SbFeO3 (R3m) | GGA-PBEsol (remark: not the ground state) | volume: 12.0 Å³ per atom
In6PtGe2O9 (Fm-3m), +0.5% biaxial strain in the (001) plane | GGA-PBE | volume: 14.9 Å³ per atom; vs expt.: unstrained In6PtGe2O9 (Fm-3m): volume = 14.14 Å³/atom (293 K, diffraction)
MgVAsO6 (Cm), +1.5% uniaxial strain along [001] | GGA-PBEsol | volume: 12.5 Å³ per atom
In3Al2BN6 (Cm) | DFT-LDA | volume: 11.7 Å³ per atom
ScNbO4 (P-4m2), at 8 GPa | rev-vdW-DF2 | volume: 10.3 Å³ per atom
BaSrZnO3 (Imm2), at 3 GPa | GGA-PBEsol | volume: 15.7 Å³ per atom
rutile SnO2, +3% [001] uniaxial strain | DFT-LDA | volume: 12.3 Å³ per atom; vs expt.: unstrained SnO2 (P42/mnm): volume = 11.97 Å³/atom (diffraction)
HfSiC2 (P6_3mc, #186) | PET-OMat-S (machine-learned potential) | volume: 13.4 Å³ per atom
ordered Mo0.5W0.5Se3 (P4mm, #99) | GGA-PBEsol | volume: 33.0 Å³ per atom
ordered Zr0.25Ti0.75O2 (C222, #21) | PET-OMat-S (machine-learned potential) | volume: 12.4 Å³ per atom
TaPtS4 (tantalum platinum sulfide) (P2/m, #10) | PBE+D3(BJ) | volume: 19.1 Å³ per atom
intermetallic CoPd2Ni (Cmmm, #65) | EAM (force field) | volume: 13.2 Å³ per atom
Zr3GeO8 (P-43m, #215) | LAK | volume: 11.1 Å³ per atom; vs expt.: Zr3GeO8 (I-42m): volume = 10.91 Å³/atom (diffraction)
BaHfO2F2 (R3m, #160) | GGA-PBE | volume: 15.0 Å³ per atom
FeGe2SeTe2 (P3m1, #156) | GGA-PBEsol (remark: not the ground state) | volume: 22.0 Å³ per atom
GaAlO3 (gallium aluminum oxide) (Imma, #74), at 9 GPa | GGA-PBE | volume: 9.0 Å³ per atom